Simulation summary

We ran PBEsol on TiVWSi6 in #42 and found that its density of states within about 0.2 eV of the Fermi level is 0.305 states/eV per atom, its shear modulus (Hill average) is 144.9 GPa, its Young's modulus (Hill average) is 345.5 GPa, its Poisson's ratio (Hill average) is 0.193, its longitudinal speed of sound in a polycrystal is 7.783 km/s and its transverse speed of sound in a polycrystal is 4.803 km/s.

When LaCoBN in #129 is calculated with mBEEF, the density of states within about 0.2 eV of the Fermi level is 0.202 states/eV per atom.

When dimolybdenum nitride in #166 is calculated with LDA, the density of states within about 0.2 eV of the Fermi level is 0.556 states/eV per atom and the mean Fermi velocity is 4.233 10⁵ m/s.

We ran PBEsol on YSc2S3 in #164 and found that its density of states within about 0.2 eV of the Fermi level is 0.475 states/eV per atom, its shear modulus (Hill average) is 56.12 GPa, its Young's modulus (Hill average) is 143.4 GPa, its elastic constant C11 is 178.2 GPa, its elastic constant C12 is 55.86 GPa and its elastic constant C13 is 87.34 GPa.

In the lab, Co4N (Pm-3m) shows an ordered moment of 1.43 μB (film, for Co, 300 K, XMCD). When tetracobalt nitride in #221 is calculated with vdW-DF-cx, the density of states within about 0.2 eV of the Fermi level is 1.390 states/eV per atom, the spin polarisation near the Fermi level is -78.48 % and the largest spin moment on one atom is 1.864 μB.

When Pd2AuSn2 in #156 is calculated with HSE06, the density of states within about 0.2 eV of the Fermi level is 0.277 states/eV per atom.

When Ir2Ga3 in #164 is calculated with PBEsol, the density of states within about 0.2 eV of the Fermi level is 0.526 states/eV per atom, the shear modulus (Hill average) is 57.36 GPa, the Young's modulus (Hill average) is 156.0 GPa, the elastic constant C11 is 266.0 GPa, the elastic constant C12 is 134.6 GPa and the elastic constant C13 is 137.4 GPa.

We ran mTASK on ZrPt2Se4Te2 in P-3m1 and found that its density of states within about 0.2 eV of the Fermi level is 0.175 states/eV per atom.

We ran r²SCAN on TaRhCo in P63/mmc (+1.5% biaxial strain in the (0001) plane) and found that its density of states within about 0.2 eV of the Fermi level is 0.945 states/eV per atom, its energy relative to the unstrained cell is 10.62 meV/atom and its mean in-plane stress, positive in tension is 7.993 GPa.

We ran vdW-DF3-opt2 on Ta2CTe2 in #166 (with the lattice vectors of Ta2CSe2) and found that its density of states within about 0.2 eV of the Fermi level is 0.229 states/eV per atom.

When Ti3S2Se4 in #156 is calculated with rVV10, the density of states within about 0.2 eV of the Fermi level is 0.294 states/eV per atom.

When VNbC2 in #166 is calculated with r²SCAN, the density of states within about 0.2 eV of the Fermi level is 0.426 states/eV per atom, the mean Fermi velocity is 4.901 10⁵ m/s, the Drude plasma energy (mean over directions) is 5.382 eV, the Drude plasma energy (in the basal plane) is 5.590 eV, the Drude plasma energy (along c) is 4.940 eV and the resistivity times mean free path, ρλ (mean over directions) is 9.317 10⁻¹⁶ Ω m².

When IrRh2Al3 in #123 is calculated with TPSS, the density of states within about 0.2 eV of the Fermi level is 0.282 states/eV per atom.

We ran PBEsol on ordered Nb2.5Ta0.5Sn in #115 and found that its density of states within about 0.2 eV of the Fermi level is 1.229 states/eV per atom.

When MnSnN2 in #122 is calculated with r²SCAN (remark: not the ground state), the density of states within about 0.2 eV of the Fermi level is 0.072 states/eV per atom, the spin polarisation near the Fermi level is 81.35 % and the largest spin moment on one atom is 4.169 μB.

We ran PBEsol on V5Ge in #65 and found that its density of states within about 0.2 eV of the Fermi level is 0.910 states/eV per atom, its shear modulus (Hill average) is 69.05 GPa, its Young's modulus (Hill average) is 185.5 GPa, its Poisson's ratio (Hill average) is 0.344, its longitudinal speed of sound in a polycrystal is 6.458 km/s and its transverse speed of sound in a polycrystal is 3.153 km/s.